DFT results

ordered Mg0.4Hg0.2Cd0.4Se [I-4m2]; r2SCAN meta-GGA; electronic permittivity by r2SCAN 6.13
EuMg2Ag (1 3 0) surface [Cmcm]; r2SCAN meta-GGA; work function 3.30 eV
BaGaGe (11-28) surface [P6_3/mmc]; r2SCAN meta-GGA; work function 3.09 eV
Ag2HgSnTe3S [P1]; r²SCAN+rVV10; computed least direct gap 0.31 eV
KPtAs [P6_3/mmc]; r2SCAN meta-GGA; energy of formation -0.52 eV per atom
BaSb2O6 [P-31m]; HSE06 hybrid DFT; computed least direct gap 5.01 eV; density 5.58 g/cm³; energy above competing phases -181 meV/atom
ordered Mg0.2Cd0.8O [I4/m]; r2SCAN meta-GGA; electronic permittivity by r2SCAN 5.17
skippenite (Bi2TeSe2) [R-3m]; r²SCAN+D4; barrier to sliding 2.45 meV/Å²; barrier to sliding, at the harder gap if there are two 2.45 meV/Å²
CaHg8Zn7O16 [C2/m]; r²SCANh; density 8.88 g/cm³; energy above competing phases 68 meV/atom
MgCd7Te8 [F-43m], Ga on Cd's site; the study of a defect in HSE06 (with r²SCAN+rVV10's lattice and size correction); defect's donor level by HSE06, below the conduction-band bottom 0.03 eV; defect's deepest level by HSE06, from the nearer band edge 0.03 eV
Ce2InO2 [I4/mmm], (103) surface; r2SCAN meta-GGA; surface energy 0.63 J/m²
CoMnN2 [R3m], (0001) surface; RPBE; adsorption energy of O by RPBE 1.337 eV
InSbS4 [I-4]; a fit to the RPA's screening (on r²SCAN's bands); inverse range of the screening 1.20 Å⁻¹
Ag [Fm-3m]; r2SCAN meta-GGA; volume 17.3 Å³ per atom [experiment: volume = 17.05 Å³/atom (293 K, diffraction)]
trirutile Cr2WO6, gap: own, wavelength: 589, thickness: 500; r²SCAN+U; computed height of the onset of absorption above the band gap 0.62 eV; computed Kane energy of the transition across the least direct gap 0.00 eV; refractive index at 589 nm 2.86; birefringence at 589 nm 0.136
defect chalcopyrite HgIn2Te4 [I-4]; HSE06 hybrid DFT; energy of formation -0.42 eV per atom
YFe2Ge2 [I4/mmm]; r2SCAN meta-GGA; density 6.89 g/cm³; energy above competing phases -27 meV/atom; cohesive energy 4.72 eV/atom; states at Fermi level 0.32 per eV per atom
Rb3As2Cl9 [Pnma]; r²SCAN+rVV10 (remark: without LO-TO splitting); top optical phonon 335 cm⁻¹
Y3Rh2Si3 [Cmcm], temperature: 1200; PET-MAD; difference between the largest and the smallest expansion along the cell's axes, from 300 K to 1200 K, in dynamics under a universal potential 14.4 10⁻⁶/K
Al2GeTe [I-42d]; r2SCAN meta-GGA (remark: no self-trapped carrier was found); hole self-trapping energy 0.00 eV
Zr2AlC MAX phase [P63/mmc], dilute Sb solute; r2SCAN meta-GGA; heat of solution of Sb at saturation -0.40 eV; change of volume by one atom of Sb 0.8 Å³
Mg3V2O8 [Cmce]; r²SCAN+U; energy of formation -2.77 eV per atom
Sr24Nb15VO64 [R3m]; HSE06 hybrid DFT; computed band gap with spin-orbit coupling 5.61 eV
Pb3Ti2O7 [I4/mmm]; HSE06 hybrid DFT; computed least direct gap 3.06 eV